First-principles data

1. Co3NiAl2 [Cm]: HSE magnetic moment per atom 0.98 μB per atom
2. NiSeTe [P2_13]: r²SCAN volume 19.5 Å³ per atom
3. Zr2SiC [P6_3/mmc]: GGA-PBEsol formation energy -0.86 eV/atom
4. P4S9 [P2_1/c]: rVV10 volume 24.8 Å³ per atom; vs measured: volume = 25.03 Å³/atom (diffraction)
5. LaCdGa [P6_3/mmc]: GGA-PBEsol lowest q = 0 optical phonon frequency ν_opt (minus sign if imaginary) -117.6 cm^-1
6. YFe2Sn2 [I4/mmm], on the lattice of YPd2Sn2: WC N(E) within ~0.2 eV of E_F 1.160 states/eV per atom, electron spin polarization in an energy window around E_F -67.43 %, highest spin moment of any atom 2.558 μ_B
7. Mn2HgS2Te [I-4m2]: r²SCAN (remark: not the ground state) volume 26.6 Å³ per atom
8. ordered KTa0.5Nb0.5O3 [Cm]: RPA@r2SCAN formation energy -2.79 eV/atom
9. Eu2Co3RuSi4 [C222], +3% uniaxial strain along [010]: GGA-PBEsol d_max from Ru to its first coordination shell 2.322 Å, average strain perpendicular to the loading direction -0.659 %
10. Ba2NiCuAs2 [P-6m2]: r²SCAN volume 24.5 Å³ per atom
11. Ta7Ge [Pm-3]: r²SCAN Poisson's ratio (Hill) 0.294, polycrystalline longitudinal sound velocity 4.558 km/s, polycrystalline transverse sound velocity 2.463 km/s, Θ_D (elastic) 313.6 K
12. tetragonal HfO2, +3% shear strain between [001] and [110]: PET-OMat-S+D3(BJ) (machine-learned potential) total energy per atom referenced to zero strain 0.873 meV atom⁻¹, shearing stress 0.810 GPa